Compound; Space group; System; experimental value; Method; Remark; Calculated direct band gap [eV]
orthorhombic MgZn4S5; Imm2; (100) surface plane, 7.6 Å slab; -; HSE06@PBE; -; 3.781
InGa2AlP4; Cm; (010) surface, 5.9 Å film; -; GGA-PBE; -; 0.690
Ta2O5; Cmmm; -; Ta2O5 (Amm2): band gap 4.0 eV (powder, diffuse reflectance); HSE06@PBE; -; 4.597
4H-Ge; -; (0001) surface plane, 19.7 Å slab, dangling bonds saturated with H; -; GGA-PBEsol; doubtful: the gap is so narrow that the bands may be crossed or inverted; 0.067
monoclinic Cd2ZnCl6; C2/m; freestanding sheet, 2 layers thick; -; PBE+D3(BJ); -; 3.857
monoclinic NaHS; P21/m; (100) surface plane, 11.3 Å slab; -; HSE; -; 4.007
monoclinic MgSn2O3; P21/m; (010) surface plane, 4.0 Å slab; -; LDA; -; 2.347
rhombohedral LiAuF6; R-3; (10-10) surface plane, 4.3 Å slab; -; GGA-PBE; -; 0.272